formula  symmetry  system  theory  mean atomic volume [Å3/atom]  experimental value
ordered In$_{0.5}$Ga$_{0.5}$Sb  Cm  ordered Cm structure with 39% unlike-atom pairs  PET-OMat-S (machine-learned potential)  33.2  -
Ta2NbSi6  C222  -3% biaxial strain in the (001) plane  CHGNet 0.3.0 (machine-learned potential)  14.3  -
germanium carbide  P6$_3$/mmc  relaxed from P63/mmc  rev-vdW-DF2  18.1  -
BiO$_6$Ru$_2$Sc  P4/mmm  -  PBEsol  11.7  -
Ba$_2$O$_6$SnTi  P4/mmm  -  PBEsol  13.3  -
AsKZn  P6$_3$/mmc  -  MACE-MPA-0 (machine-learned potential)  27.8  volume 26.43 Å³/atom (diffraction)
Td-tungsten(IV) selenide  -  -  PBE+D3(BJ)  20.4  WSe2 (P63/mmc): volume 20.26 Å³/atom (diffraction)
titanium monoarsenide  Fm$\bar{3}$m  (001) biaxial strain, ε = -3%  PBE  16.6  -